Simulation summary

Task: estimate the BEEF-vdW result for BaCaAg2As2 [#164] (+1.5% uniaxial strain along [11-20]).
Answer: mean atomic volume 26.1 Å³/atom

Task: estimate the N12 result for ScAuPb5 [P4/mmm].
Answer: mean atomic volume 27.9 Å³/atom

Task: estimate the PBEsol result for Ni2C [#136].
Answer: mean atomic volume 9.4 Å³/atom

Q: What does PET-OMAD-S (machine-learned potential) give for Pb3MgSe4 [R-3m]?
A: The mean atomic volume is 26.3 Å³/atom.

Task: estimate the PET-MAD-S 1.6 (machine-learned potential) result for Cu2ZnGeS4 [#40].
Answer: mean atomic volume 18.6 Å³/atom

Task: estimate the r²SCAN result for Nb3C [#63].
Answer: mean atomic volume 14.5 Å³/atom

Task: estimate the rVV10 result for C4H6S2 [#14].
Answer: mean atomic volume 11.4 Å³/atom

Q: What does r²SCAN give for ZrPd2NiSi4 [#6] (+1.5% biaxial strain in the (100) plane)?
A: The mean atomic volume is 15.0 Å³/atom.

Task: estimate the rev-vdW-DF2 result for Ti2VMoS8 [#25].
Answer: mean atomic volume 18.1 Å³/atom

Q: What does rev-vdW-DF2 give for 2H-NbS2 [#194] (-2% uniaxial strain along [11-20])?
A: The mean atomic volume is 18.6 Å³/atom.

Task: estimate the SevenNet-0 (machine-learned potential) result for Fe2CoB2 [Immm].
Answer: mean atomic volume 8.7 Å³/atom

Q: What does r²SCAN give for Pr2Fe2O3Se2 [I4/mmm] (-1.5% biaxial strain in the (001) plane)?
A: The mean atomic volume is 16.6 Å³/atom.

Task: estimate the r²SCAN result for Zr6IrSb2 [#189] (+2.4% biaxial strain in the (0001) plane).
Answer: mean atomic volume 22.5 Å³/atom

Q: What does PBEsol give for Ni2Pd4Cu3Sn3 [#156]?
A: The mean atomic volume is 14.5 Å³/atom.

Task: estimate the PBEsol result for Mg2Pb3S3Se2 [#44] (at 4 GPa).
Answer: mean atomic volume 22.3 Å³/atom

Task: estimate the HSE06 result for BaTa2S6 [#12] (-1% biaxial strain in the (100) plane).
Answer: mean atomic volume 26.6 Å³/atom

Q: What does rVV10 give for C3H5N9 [P-1] (at 3 GPa)?
A: The mean atomic volume is 8.5 Å³/atom.
Experimentally, C3H5N9 (P-1) at ambient pressure has a volume of 9.92 Å³/atom (150 K, diffraction).

Task: estimate the rMS-RPBEl result for TiB3 [#166].
Answer: mean atomic volume 8.6 Å³/atom

Task: estimate the SevenNet-0+D3(BJ) (machine-learned potential) result for C7H8N4S [#4] (at 2 GPa).
Answer: mean atomic volume 8.5 Å³/atom
When C7H8N4S (P21) at ambient pressure is measured, the volume is 10.49 Å³/atom (296 K, diffraction).

Task: estimate the MACE-MPA-0 (machine-learned potential) result for SbAlO3 [#8].
Answer: mean atomic volume 12.7 Å³/atom

Q: What does LDA give for SrMoS3 [#221] (at 4.5 GPa)?
A: The mean atomic volume is 19.8 Å³/atom.

Q: What does r²SCAN give for SnGe7SeTe7 [#8]?
A: The mean atomic volume is 28.2 Å³/atom.

Q: What does HSE06 give for Sc3SnO2 [P63/mmc]?
A: The mean atomic volume is 14.6 Å³/atom.

Task: estimate the PBEsol result for AuAlTiSe4 [#82].
Answer: mean atomic volume 24.4 Å³/atom

Q: What does PBEsol give for ZrCrW [#115]?
A: The mean atomic volume is 16.5 Å³/atom.

Task: estimate the r²SCAN result for AlB2-type CrB2 [#191] (-1.5% biaxial strain in the (0001) plane) (remark: doubtful).
Answer: mean atomic volume 7.7 Å³/atom
In experiments on unstrained CrB2 (P6/mmm), the volume is 7.82 Å³/atom (diffraction).

Q: What does vdW-DF3-opt2 give for GeSb4Se7 [#164] (at 2 GPa)?
A: The mean atomic volume is 25.0 Å³/atom.

Task: estimate the r2SCAN+rVV10 result for HfTiN [#129].
Answer: mean atomic volume 13.5 Å³/atom

Task: estimate the PBEsol result for TiOsFeAl [#216].
Answer: mean atomic volume 13.1 Å³/atom

Q: What does PBEsol give for LaLuAl2O6 [#155]?
A: The mean atomic volume is 10.5 Å³/atom.

Q: What does PBEsol give for K6H2ClF3 [#8]?
A: The mean atomic volume is 21.6 Å³/atom.

Task: estimate the MACE-MPA-0 (machine-learned potential) result for MoSi4C5 [R3m] (+0.5% biaxial strain in the (0001) plane).
Answer: mean atomic volume 11.0 Å³/atom